{"compound": "Zn2TiSnO6", "space_group": "R3, #146", "system": "at the lattice parameters of Zn2HfSnO6", "method": "HSE06", "computed smallest direct gap [eV]": 4.296}
{"compound": "Li2O (lithium oxide)", "space_group": "Fm-3m, #225", "method": "PBEsol", "remark": "doubtful", "mean lattice thermal conductivity at 300 K [W/(m K)]": 20.88, "mean lattice thermal conductivity at 300 K with a single isotope of each element [W/(m K)]": 21.58}
{"compound": "NiAs-type scandium monotelluride", "space_group": "P63/mmc, #194", "system": "-2% equibiaxial strain in (11-20)", "method": "OFR2", "remark": "doubtful", "mean Fermi velocity [10⁵ m/s]": 2.990}
{"compound": "MgRhZn", "space_group": "Amm2, #38", "system": "(100) biaxial strain, ε∥ = +3%, ε⊥ = 0", "method": "rev-vdW-DF2", "density of states within about 0.2 eV of the Fermi level [states/eV per atom]": 0.270}
{"compound": "monoclinic Cu2SiS3", "space_group": "Cc, #9", "method": "ωB97X", "computed smallest direct gap [eV]": 7.495, "expt.": "band gap 2.56 eV (powder)"}
{"compound": "InSnF5", "space_group": "Immm, #71", "system": "+1.5% equibiaxial strain in (001)", "method": "HSE06", "computed smallest direct gap [eV]": 4.004}
{"compound": "MnGa", "space_group": "Cmcm, #63", "method": "r2SCAN", "lattice constant a [Å]": 2.866, "lattice constant b [Å]": 10.02, "lattice constant c [Å]": 4.078, "density [g/cm³]": 7.072, "mean distance to the nearest neighbour [Å]": 2.544, "shortest distance from Mn to its first shell of neighbours [Å]": 2.544}
{"compound": "TiV2TaC4", "space_group": "Pmm2", "method": "PBEsol", "formation energy [eV per atom]": -0.7}
{"compound": "TiAu5", "space_group": "Cmmm, #65", "system": "under 15 GPa", "method": "CHGNet 0.3.0 (machine-learned potential)", "remark": "without LO-TO splitting", "highest zone-center phonon frequency [cm⁻¹]": 175}
{"compound": "VTeSe", "space_group": "P2/m, #10", "method": "r2SCAN+D3(BJ)", "remark": "doubtful: the cell and its end members may not have kept one structure", "energy of mixing from VTe2 and VSe2 in the P-3m1 structure [meV/atom]": 1.436}
{"compound": "Sb2OSSe", "space_group": "C2/m", "method": "BEEF-vdW", "remark": "doubtful", "hole mass (harmonic mean over directions) [m_e]": 0.760}
{"compound": "BaSrRhGe", "space_group": "R3m, #160", "method": "r2SCAN+SOC", "density of states within about 0.2 eV of the Fermi level [states/eV per atom]": 0.997, "mean Fermi velocity [10⁵ m/s]": 2.249}
{"compound": "Sn7Se5Te2", "space_group": "R-3m, #166", "system": "shear strain of +6.75% between the [11-20] and [0001] directions", "method": "r2SCAN", "mean distance to the nearest neighbour [Å]": 2.956, "shortest distance from Sn to its first shell of neighbours [Å]": 2.912, "longest distance from Sn to its first shell of neighbours [Å]": 3.226}
{"compound": "Zr2WMo3", "space_group": "R-3m", "method": "PBEsol", "remark": "without LO-TO splitting", "highest zone-center phonon frequency [cm⁻¹]": 324}
{"compound": "RbHS (rubidium hydrosulfide)", "space_group": "Cmcm, #63", "system": "under 1.5 GPa", "method": "HSE06", "computed band gap [eV]": 4.3}
{"compound": "ordered CdS0.25Se0.25Te0.5", "space_group": "R3m, #160", "method": "PET-OMat-S (machine-learned potential)", "lowest optical phonon at the zone centre (negative if imaginary) [cm⁻¹]": 25.16, "mean lattice thermal conductivity at 300 K [W/(m K)]": 3.069, "lattice thermal conductivity across the c axis at 300 K [W/(m K)]": 3.382, "lattice thermal conductivity along the c axis at 300 K [W/(m K)]": 2.442, "mean lattice thermal conductivity at 300 K with a single isotope of each element [W/(m K)]": 3.103}
{"compound": "Ba3Bi2", "space_group": "P-3m1, #164", "method": "SevenNet-0 (machine-learned potential)", "lowest optical phonon at the zone centre (negative if imaginary) [cm⁻¹]": 35.94}
{"compound": "ScCdPt2In2", "space_group": "P-4m2, #115", "method": "PBEsol", "computed band gap [eV]": 0.0}
{"compound": "B11 AgTi", "method": "PBEsol", "density of states within about 0.2 eV of the Fermi level [states/eV per atom]": 0.564, "Drude plasma energy (mean over directions) [eV]": 4.353, "Drude plasma energy (in the basal plane) [eV]": 4.712, "Drude plasma energy (along c) [eV]": 3.526, "resistivity times mean free path, ρλ (mean over directions) [10⁻¹⁶ Ω m²]": 17.11, "resistivity times mean free path, ρλ (in the basal plane) [10⁻¹⁶ Ω m²]": 16.34}
{"compound": "Sc2InN3", "space_group": "P-3m1, #164", "system": "-2.4% equibiaxial strain in (0001)", "method": "GW (G₀W₀@r2SCAN)", "computed band gap [eV]": 1.9}
{"compound": "Ba2GaNbO6", "space_group": "Fm-3m, #225", "method": "PET-OMAD-S (machine-learned potential)", "remark": "without LO-TO splitting", "highest zone-center phonon frequency [cm⁻¹]": 753}
{"compound": "rhombohedral BiFeO3", "space_group": "R3c", "system": "-0.5% uniaxial strain along [0001]", "method": "TM", "volume [Å³ per atom]": 12, "expt.": "unstrained BiFeO3 (R3c): volume 12.40 Å³/atom (10 K, diffraction)"}
{"compound": "TaNb2C2", "space_group": "R-3m, #166", "method": "HSE03", "density of states within about 0.2 eV of the Fermi level [states/eV per atom]": 0.286}
{"compound": "LaSnP2", "space_group": "P4/mmm, #123", "method": "r2SCAN", "volume [Å³ per atom]": 26}
{"compound": "La5Ta2O12", "space_group": "C2/m", "method": "HSE06", "volume [Å³ per atom]": 16}
{"compound": "K2MgPbTe4", "space_group": "I-42m, #121", "method": "vdW-DF2", "remark": "without LO-TO splitting", "highest zone-center phonon frequency [cm⁻¹]": 213}
{"compound": "Rb2Ag2ThO4", "space_group": "C2/m", "method": "LDA", "volume [Å³ per atom]": 18}
{"compound": "Cd3GeN", "space_group": "Pm-3m, #221", "system": "at the lattice parameters of Mg3GeN", "method": "r2SCAN+SOC", "density of states within about 0.2 eV of the Fermi level [states/eV per atom]": 0.362}
{"compound": "BaCa2Al", "space_group": "P4/mmm", "system": "on the lattice of BaCa2Mg", "method": "r2SCAN", "mean distance to the nearest neighbour [Å]": 3.529, "mean distance from the Al site to its 8 nearest neighbours [Å]": 3.361}
{"compound": "ordered Si0.25Ge0.75", "space_group": "R3m, #160", "method": "HSE06", "computed smallest direct gap [eV]": 1.073}
{"compound": "Y2Ni2Te", "space_group": "P-6m2, #187", "method": "r2SCAN", "density of states within about 0.2 eV of the Fermi level [states/eV per atom]": 1.090, "Drude plasma energy (mean over directions) [eV]": 2.887, "Drude plasma energy (in the basal plane) [eV]": 3.430, "resistivity times mean free path, ρλ (mean over directions) [10⁻¹⁶ Ω m²]": 17.90, "resistivity times mean free path, ρλ (in the basal plane) [10⁻¹⁶ Ω m²]": 12.91, "resistivity times mean free path, ρλ (along c) [10⁻¹⁶ Ω m²]": 79.00}
{"compound": "ordered MoS0.5Se1.5", "space_group": "P-3m1, #164", "system": "at the lattice parameters of Ti2SSe3", "method": "HSE06", "computed band gap [eV]": 0.0}